Calculated properties

LDA run on CoCl₂, free-standing 2D crystal, +2.4% biaxial strain in its plane finished: largest atomic spin magnetic moment = 2.412 μ_B, E(ε) − E(0) = 7.532 meV/atom, mean in-plane stress (σ_xx + σ_yy)/2 (negative in compression) = 1.412 N/m
GW (G₀W₀@PBE) run on GaAs (R3̄m) finished: calculated lowest direct band-gap energy E_dir = 1.261 eV; vs measured: GaAs (zincblende, F-43m): band gap = 1.42 eV (300 K, spectroscopic ellipsometry)
PBEsol run on CaCdAsCl (P6̄m2) finished: volume per atom = 27.9 Å^3/atom
PBE+D3(BJ) run on HfZrSnS₆ (P3m1), +0.75% biaxial strain in the (0001) plane finished: volume per atom = 22.2 Å^3/atom
PBE run on quartz-type GeO₂, +0.75% biaxial strain in the (11-20) plane finished: E(ε) − E(0) = 0.361 meV/atom, mean in-plane stress σ_∥ (positive = tensile) = 0.634 GPa
PBE run on fluorite-type CoSi2 (Fm-3m) finished: minimum optical phonon frequency ω_min at the Γ point (imaginary modes negative) = 324.6 1/cm
PBEsol run on MnFe3 (P4/mmm) finished: lattice parameter a = 2.766 Å, c lattice constant = 5.620 Å, calculated density = 8.591 g/cm3, mean nearest-neighbour distance = 2.406 Å
r2SCAN run on ordered SnS₀.₅Se₀.₅ (Pmn2₁) (remark: doubtful: it includes the strain energy of another functional's geometry) finished: formation enthalpy = -0.46 eV per atom